Computed values

crystal & symmetry & system & theory & remark & result & experimental value \\
\hline
stannite ZnCu$_{2}$GeSe$_{4}$ & - & biaxial ε$_{∥}$ = +3%, (001) plane & PET-OMAD-S (machine-learned potential) & - & average volume per atom 22 Å³ per atom & unstrained ZnCu2GeSe4 (I-42m): volume = 21.73 Å³/atom (diffraction) \\
monoclinic Zn$_{3}$CdMg$_{2}$O$_{6}$ & Cm & uniaxial [001] strain of -1.5% & r2SCAN+D3(BJ) & - & ⟨ε$_{∞}$⟩ 3.876; orientationally averaged refractive index in the long-wavelength limit 1.969 & - \\
hexagonal Sn$_{3}$AgZr$_{5}$ & P6$_{3}$/mcm & - & SevenNet-l3i5 (machine-learned potential) & - & formation energy from the elements -0.5 eV per atom & - \\
trigonal PbSi$_{2}$CGe$_{2}$ & P3m1 & - & DFT (PBE) & doubtful: it includes the strain energy of another functional's geometry & formation energy from the elements 0.3 eV per atom & - \\
wakefieldite (VCeO$_{4}$) & - & - & PET-OMat-S (machine-learned potential) & - & average volume per atom 15 Å³ per atom & volume = 14.73 Å³/atom (diffraction) \\
LiFePO4 & Pnma & - & PBE+U & - & highest spin magnetic moment among all atomic sites 3.760 μ_B & ordered moment = 3.8 μB (olivine, for Fe, neutron diffraction) \\
orthorhombic CoMnF$_{4}$ & Cmmm & uniaxial [100] strain of -1.6% & DFT (PBEsol) & - & DOS at the Fermi level 0.402 states/eV per atom; spin polarization P close to the Fermi level 100 %; highest spin magnetic moment among all atomic sites 4.476 μ_B; energy difference ΔE with respect to the unstrained lattice 1.751 meV/atom; uniaxial normal stress (compression negative) -2.249 GPa & - \\
trigonal Ir$_{3}$Ru$_{4}$ & P3m1 & under 3 GPa & DFT (PBEsol) & - & ΔV/V -0.797 % & - \\
Ti3SnS8 & P-4m2 & - & DFT (PBE) & - & unit cell dimension a 4.250 Å; lattice parameter c 12.94 Å; density 3.685 g/cm3; mean NN distance 2.432 Å; shortest S–neighbor distance in the first coordination shell 2.379 Å; distance from sulfur to the furthest atom in its first coordination sphere 2.534 Å & - \\
LuYAl2O6 & Fm-3m & - & MACE-MPA-0 (machine-learned potential) & - & B$_{0}$ 197 GPa & - \\
trigonal Nb$_{2}$CP & P3m1 & - & DFT (PBE) & - & formation energy from the elements -0.1 eV per atom & - \\
monoclinic ordered Ta$_{0.375}$Nb$_{0.625}$N & Pm & - & DFT (PBEsol) & - & average volume per atom 10 Å³ per atom & - \\
YAl3O6 & C2/m & - & SevenNet-l3i5 (machine-learned potential) & - & formation energy from the elements -3.1 eV per atom & - \\
tetragonal ordered Ba$_{0.5}$Ca$_{0.5}$ZrO$_{3}$ & P4/mmm & - & DFT (PBEsol) & - & C$_{33}$ 335.5 GPa; C$_{44}$ 48.07 GPa & - \\
GaTe & - & 2D form & PBE+D3 & without LO-TO splitting & top zone-centre optical mode 284 cm-1 & - \\
orthorhombic ordered Sn$_{0.75}$Si$_{0.25}$O$_{2}$ & Cmmm & - & DFT (PBE) & - & distance from oxygen to the furthest atom in its first coordination sphere 2.072 Å & - \\
wurtzite BeTe & P63mc & -0.75% biaxial strain in the (0001) plane & r2SCAN meta-GGA & - & ⟨ε$_{∞}$⟩ 6.920 & unstrained BeTe (zinc blende, F-43m): electronic permittivity = 7 (298 K, infrared reflection) \\
tetragonal ordered InP$_{0.8}$As$_{0.2}$ & I$\bar{4}$ & under 4 GPa & DFT (PBE) & - & calculated bandgap 0.6 eV & - \\
monoclinic Cr$_{4}$KCsO$_{9}$ & C2/m & - & r2SCAN meta-GGA & - & magnetic moment per atom 0.5 μ_B/atom & - \\
trigonal NiFe$_{2}$ & P$\bar{3}$m1 & - & DFT (PBEsol) & - & unit cell dimension a 3.962 Å; lattice parameter c 2.417 Å; density 8.611 g/cm3; mean NN distance 2.407 Å; shortest Ni–neighbor distance in the first coordination shell 2.417 Å; distance from nickel to the furthest atom in its first coordination sphere 2.438 Å & - \\
monoclinic TeSe$_{5}$ & P2 & - & RPBE+D3 & doubtful: it includes the strain energy of another functional's geometry & E − E(C2 order, 33% unlike pairs) -5.150 meV/atom & - \\
monoclinic ordered HfS$_{1.25}$Te$_{0.75}$ & Pm & uniaxial [010] strain of -1.5% & PBE+D3(BJ) & - & distance from hafnium to the furthest atom in its first coordination sphere 2.894 Å; average lateral strain 0.276 % & - \\
monoclinic ordered SnS$_{0.5}$Te$_{0.25}$Se$_{0.25}$ & Pm & under 3 GPa & HSE06 hybrid DFT & - & calculated smallest valence-to-conduction band gap at the same k-point 0.914 eV & - \\
Mg2HfZrO6 & P4/mmm & - & r2SCAN meta-GGA & - & CBM effective mass 0.30 m_0 & - \\